Calculations on ordered Ge2.5Si0.5C2 in Imm2, orthorhombic (at p = 3 GPa) with DFT-r2SCAN yield a density of states within about 0.2 eV of the Fermi level of 0.221 states/eV per atom. As measured, AgSbS16F6 (C2/c) at ambient pressure has a volume of 21.92 Å³/atom (diffraction). Calculations on AgSbS16F6 in C2/c, monoclinic (at p = 1.5 GPa) with HSE06+D3(BJ) yield a volume of 19.5 Å³ per atom. Calculations on Ag2BaNb2O7 in I4/mmm, tetragonal with evGW0@PBEsol yield a calculated band gap of 2.29 eV. Calculations on FeCo4Ga3 in R-3m (-1% biaxial strain in the (0001) plane) with MACE-MPA-0 (machine-learned potential) yield an energy relative to the unstrained cell of 3.056 meV/atom and a mean in-plane stress, positive in tension of -4.186 GPa. With DFT (LDA), we obtain for MgSbTe2I in C2/m, monoclinic (remark: doubtful: it includes the strain energy of another functional's geometry) an energy of formation of -0.60 eV per atom. Calculations on Sc4Ti2N in I4/mmm, tetragonal with MVS yield a net moment of 0.86 μB per atom. Calculations on ordered Zn0.75Hg0.25S in Pmm2, orthorhombic with DFT-HSE06 yield a calculated smallest direct gap of 2.255 eV. With SCAN0, we obtain for ordered Ga0.25Al0.75Sb0.25As0.75 in P3m1, trigonal ((0001)-plane biaxial strain: -1.2%) a calculated smallest direct gap of 1.578 eV. With r2SCAN+SOC, we obtain for TaV7 in I4/mmm, tetragonal (shear strain of +1.5% between the [001] and [100] directions) a calculated band gap of 0.00 eV. Calculations on Zr2N in I41/amd, tetragonal with DFT-HSE06 yield a density of states within about 0.2 eV of the Fermi level of 0.316 states/eV per atom. Calculations on CsPH in C2/m, monoclinic with DFT-HSE06 yield a calculated band gap of 1.53 eV. Calculations on Zr3TaC2 in Pm, monoclinic with MACE-MPA-0 (machine-learned potential) (remark: doubtful: the cells may differ in a second way, such as a distortion that only some of them made, so their differences needn't come from the stated change) yield an energy relative to the P-3m1 order of -1.443 meV/atom. With DFT-r2SCAN, we obtain for PtPd7 in Cmmm, orthorhombic (uniaxial strain ε = +1.5% along [001]) a density of states within about 0.2 eV of the Fermi level of 2.022 states/eV per atom, an energy relative to the unstrained cell of 0.740 meV/atom and a uniaxial stress, positive in tension of 1.273 GPa. Calculations on TiFe2In in P4/mmm, tetragonal with LDA (VWN) yield a density of states within about 0.2 eV of the Fermi level of 1.020 states/eV per atom, a mean Fermi velocity of 1.644 10⁵ m/s, a spin polarisation near the Fermi level of -76.49 % and a largest spin moment on one atom of 0.674 μB. With SOGGA, we obtain for Zn3Hg3S4Te2 in P3m1 an energy of formation of -0.29 eV per atom. Calculations on Pb2Zn3Se3Te2 in R3m, rhombohedral (at p = 1 GPa) with DFT-HSE06 yield a calculated smallest direct gap of 1.681 eV. With vdW-DF2, we obtain for Li2Ni3As in R-3m, rhombohedral an energy of formation of -0.33 eV per atom. Calculations on Y3Sb2Te in P-3m1, trigonal with DFT-HSE06 yield an elastic constant C33 of 97.17 GPa, an elastic constant C44 of 54.30 GPa, a Poisson's ratio (Hill average) of 0.243, a longitudinal speed of sound in a polycrystal of 4.402 km/s, a transverse speed of sound in a polycrystal of 2.564 km/s and an elastic Debye temperature of 274.2 K. With DFT-r2SCAN, we obtain for NaRhS2 in R-3m a hole mass (harmonic mean over directions) of 1.394 m_e. Calculations on ordered ZnSe0.8Te0.2 in R3m, rhombohedral with Stillinger-Weber (force field) yield a shear modulus (Hill average) of 31.43 GPa, a Young's modulus (Hill average) of 82.66 GPa, an elastic constant C11 of 137.8 GPa, an elastic constant C12 of 61.79 GPa, an elastic constant C13 of 44.95 GPa and an elastic constant C33 of 102.8 GPa. Calculations on Co2Ni2PtAl5 in P2/m with DFT-r2SCAN yield a volume of 12.1 Å³ per atom. Calculations on W2FeB2 in P4/mbm, tetragonal with DFT-PBEsol yield an energy of formation of -0.44 eV per atom. With SevenNet-0 (machine-learned potential), we obtain for CrFe2Ni5 in I4/mmm, tetragonal a shear modulus (Hill average) of 58.36 GPa, a Young's modulus (Hill average) of 155.7 GPa, an elastic constant C11 of 249.1 GPa, an elastic constant C12 of 77.73 GPa, an elastic constant C13 of 133.6 GPa and an elastic constant C33 of 224.9 GPa. With DFT-r2SCAN, we obtain for Ag2Cu4Pt in Imm2, orthorhombic (uniaxial strain ε = +2.4% along [100]) a longest distance from Ag to its first shell of neighbours of 3.000 Å and a mean transverse strain of -1.001 %.